DFT results

When Ba2O6TeZn in Fm-3m, no. 225 is calculated with G₀W₀@r²SCAN, the onset energy of fast electron-initiated impact ionization (G0W0) is 12.4 eV, the G0W0 electron lifetime at 15 eV above the CBM is 4.12 fs and the calculated G0W0 quasiparticle gap used in the ionisation rate calculation is 3.17 eV. As measured, Ba2O6TeZn (12-layer polytype, R-3m) has a band gap of 3.52 eV (powder, UV-visible absorption).